Calculated properties

ordered Mg0.5Cd0.5Te0.25Se0.75 (C2, No. 5) | HSE06 | calculated band gap 2.4 eV
ordered CuAlSe0.5S1.5 (C2, No. 5) | HSE06 | calculated band gap 2.9 eV
Ca4ZnO5 (C2/m, No. 12) | HSE06 | calculated band gap 5.0 eV
SrTeO4 (Pbcn) | r²SCAN | calculated band gap 3.2 eV
Ta2S (I4/mmm, No. 139) | vdW-DF3-opt2 | calculated band gap 0.0 eV
orthorhombic CaTa2O6 | G0W0 with spin-orbit coupling | calculated band gap 5.5 eV; vs expt.: CaTa2O6 (phase not stated): band gap 4.0 eV
Y3AlO6 (Cmc21, No. 36) | HSE06 | calculated band gap 6.1 eV
DyMoO4Br (P-1, No. 2) | HSE06 (remark: 4f levels left out) | calculated band gap 2.9 eV
SiSeS (P21/c, No. 14) | r2SCAN+rVV10 | calculated band gap 2.9 eV
Be2TeSe (I-42d) | HSE06 | calculated band gap 3.0 eV
ScGaO3 (Pna21, No. 33) | an optimally tuned hybrid with spin-orbit coupling | calculated band gap 6.2 eV
zinc-blende AlAs (F-43m) | HSE06 | calculated band gap 2.1 eV; vs expt.: band gap 2.23 eV (sphalerite, 298 K)
In4Te3 (Pnnm) | G0W0 with spin-orbit coupling | calculated band gap 0.6 eV; vs expt.: band gap 0.48 eV (In4Se3 type, orthorhombic, direct)
rock-salt YTe (Fm-3m, No. 225) | r²SCAN | calculated band gap 0.0 eV; vs expt.: band gap 0 eV (a metal, no gap)
Cu2CdSiS4 (Pmn21) | HSE06 | calculated band gap 2.4 eV; vs expt.: band gap 2.52 eV (powder, UV/Vis/NIR diffuse reflectance)
Na4Mn5O12 (C2, No. 5) | HSE06 | calculated band gap 3.1 eV
VS2I2 (P-1, No. 2) | HSE06 | calculated band gap 2.1 eV
Cs2RbAg3P2 (R-3m, No. 166) | HSE06 | calculated band gap 2.1 eV
huanzalaite (MgWO4) | DD-RSH-CAM with spin-orbit coupling | calculated band gap 6.2 eV; vs expt.: band gap 4.06 eV (wolframite, monoclinic)
ordered Hf0.5Zr0.5Pt3 (P63/mmc, No. 194) | r²SCAN | calculated band gap 0.0 eV
CuInSeS (Cc, No. 9) | HSE06 | calculated band gap 1.0 eV; vs expt.: CuInSeS (alloy, I-42d): band gap 1.2 eV
Sn3S4 (C2/m, No. 12) | HSE06 | calculated band gap 0.7 eV
Sc3InS6 (C2/c, No. 15) | HSE06 | calculated band gap 2.2 eV
MgCd2Te3 (Imm2) | DD-RSH-CAM with spin-orbit coupling | calculated band gap 2.3 eV